DFT results

AM05 predicts that TbB4 in P4/mbm, No. 127 has a volume of 10.0 Å³ per atom. In experiments on it, the volume is 10.25 Å³/atom (diffraction).
revTPSS gives AuSe in C2/m, No. 12 a volume of 23.3 Å³ per atom. In the lab, AuSe (C2/m) shows a volume of 23.02 Å³/atom (diffraction).
HSE06 gives filled skutterudite PrFe4P12 a volume of 13.7 Å³ per atom. In the lab, it shows a volume of 14.03 Å³/atom (diffraction).
r²SCAN gives BaCuSF in P4/nmm, No. 129 a volume of 19.2 Å³ per atom.
r2SCAN+rVV10 gives LaAuSb2 in P4/nmm, No. 129 a volume of 26.1 Å³ per atom. As measured, it has a volume of 25.66 Å³/atom (diffraction).
LAK gives AgSbO3 in Fd-3m, No. 227 a volume of 14.0 Å³ per atom. In experiments on it, the volume is 13.44 Å³/atom (298 K, diffraction).
rev-vdW-DF2 gives brannerite-type MgV2O6 in C2/m, No. 12 a volume of 11.3 Å³ per atom. When MgV2O6 (C2/m) is measured, the volume is 11.28 Å³/atom (diffraction).
r2SCAN+rVV10 predicts that zircon-type TmPO4 has a volume of 11.4 Å³ per atom. In the lab, it shows a volume of 11.62 Å³/atom (diffraction).
r2SCANh predicts that PdSe in P42/mbc, No. 135 has a volume of 19.9 Å³ per atom. As measured, it has a volume of 19.50 Å³/atom (153 K, diffraction).
BEEF-vdW gives KYbW2O8 in C2/c, No. 15 a volume of 13.8 Å³ per atom.
HSEsol gives alpha-Pt2Si a volume of 15.0 Å³ per atom. Measurements on Pt2Si (I4/mmm) find a volume of 15.49 Å³/atom (diffraction).
AM05 gives Cd4P2I3 in Pbca a volume of 28.8 Å³ per atom. When it is measured, the volume is 28.83 Å³/atom (diffraction).
r2SCAN+rVV10 predicts that MnPd in Pm-3m has a volume of 14.5 Å³ per atom. In experiments on it, the volume is 15.63 Å³/atom (diffraction).
optB88-vdW predicts that 1T-HfTe2 has a volume of 30.9 Å³ per atom.
GGA-PBEsol predicts that TmPt3 in Pm-3m, No. 221 has a volume of 16.3 Å³ per atom. When TmPt3 (Pm-3m) is measured, the volume is 16.48 Å³/atom (diffraction).
BLYP predicts that Pb5Ge3O11 in P3, No. 143 has a volume of 19.2 Å³ per atom. As measured, it has a volume of 16.95 Å³/atom (298 K, diffraction).
revPBE+D3 predicts that Ba2GdNbO6 double perovskite in I4/m, No. 87 has a volume of 15.3 Å³ per atom. Measurements on Ba2GdNbO6 (I4/m) find a volume of 15.33 Å³/atom (diffraction).
HSEsol predicts that red bronze KMo3O9 in C2/m has a volume of 13.7 Å³ per atom. In experiments on KMo3O9 (C2/m), the volume is 13.59 Å³/atom (diffraction).
SCAN gives tetragonal scheelite BiVO4 in I41/a, No. 88 a volume of 12.7 Å³ per atom. In the lab, BiVO4 (Pbcn) shows a volume of 13.46 Å³/atom (diffraction).
AM05 predicts that CoB in Pnma, No. 62 has a volume of 7.5 Å³ per atom. Experimentally, CoB (Pnma) has a volume of 7.86 Å³/atom (diffraction).
HSEsol gives LuCo3 in R-3m, No. 166 a volume of 14.3 Å³ per atom.
BLYP predicts that Ga2SnGeS6 in Fdd2, No. 43 has a volume of 27.8 Å³ per atom. In the lab, Ga2SnGeS6 (Fdd2) shows a volume of 23.79 Å³/atom (298 K, diffraction).
B3LYP predicts that Mg2Pb in Fm-3m has a volume of 27.2 Å³ per atom. In experiments on Mg2Pb (Fm-3m), the volume is 26.38 Å³/atom (293 K, diffraction).
vdW-DF2 predicts that rutile NiF2 in P42/mnm, No. 136 has a volume of 12.0 Å³ per atom. Experimentally, it has a volume of 11.11 Å³/atom (diffraction).